Compound & Symmetry & System & Theory & Remark & Result & experiment \\
\hline
ordered MoS$_{1.25}$Se$_{0.25}$Te$_{0.5}$ & Cm, monoclinic & -0.75% biaxial strain in the (100) plane & PBE0@PBE & - & calculated smallest direct gap 2.013 eV & - \\
Sn2Si3CGe4 & R3m & +1.5% biaxial strain in the (0001) plane & GFN1-xTB (tight binding) & - & volume 22.2 Å³ per atom & - \\
ScAlB2N4 & R3m & - & vdW-DF-C09 & doubtful: it includes the strain energy of another functional's geometry & formation energy -1.22 eV per atom & - \\
WNbMo$_2$ & Fm-3m, cubic & - & DFT (r2SCAN) & - & volume 16.2 Å³ per atom & - \\
Mg$_2$HgSTe$_2$ & P3m1, trigonal & - & DFT-PBEsol & - & calculated band gap 0.66 eV & - \\
Ni$_3$SO$_6$ & R3, rhombohedral & +1.5% biaxial strain in the (0001) plane, other dimensions held & MACE-MPA-0 (machine-learned potential) & not the ground state & energy relative to the unstrained cell 6.917 meV/atom; mean in-plane stress, positive in tension 7.558 GPa & - \\
Y2TaNbO8 & C2 & +2% biaxial strain in the (001) plane, other dimensions held & DFT-PBEsol & doubtful & mean electron effective mass 3.36 electron masses & - \\
LuF$_3$ & P-3m1, trigonal & +2.4% biaxial strain in the (0001) plane & PET-MAD-S 1.6 (machine-learned potential) & - & energy relative to the unstrained cell 9.935 meV/atom; mean in-plane stress, positive in tension 4.559 GPa & - \\
GaAl2N3 & P3m1 & +2% biaxial strain in the (0001) plane & PBE0@PBE & - & calculated smallest direct gap 4.583 eV & GaAl2N3 (alloy, P63mc): band gap 4.87 eV (film, optical transmittance and reflectance) \\
Ta2Se8I & I422 & - & PET-OMat-S (machine-learned potential) & - & volume 28.4 Å³ per atom & - \\
Ta2NbN3 & R32 & - & DFT (LDA) & - & volume 10.5 Å³ per atom & - \\
CdBe$_4$Se$_5$ & I-4m2, tetragonal & - & DFT-PBEsol & - & mean electron effective mass 0.34 electron masses & - \\